Task: estimate the DFT-LDA result for delta-WN in P-6m2 (+0.8% uniaxial strain along [1-100]) (remark: without LO-TO splitting).
Answer: highest phonon wavenumber at q = 0 (without LO–TO splitting) 503 cm-1

Task: estimate the DFT (PBEsol) result for a freestanding sheet of Hf3TiS8 (-2% biaxial strain in its plane) (remark: without LO-TO splitting).
Answer: highest phonon wavenumber at q = 0 (without LO–TO splitting) 360 cm-1

Task: estimate the MACE-MPA-0 (machine-learned potential) result for Sr4RhNbO8 in C2/m (remark: without LO-TO splitting).
Answer: highest phonon wavenumber at q = 0 (without LO–TO splitting) 735 cm-1

Task: estimate the DFT (PBEsol) result for trigonal Te in P3221 (remark: without LO-TO splitting).
Answer: highest phonon wavenumber at q = 0 (without LO–TO splitting) 126 cm-1
Experimentally, Te (P3221) has a highest zone-centre phonon of 140 cm⁻¹ (trigonal, 300 K, Raman scattering).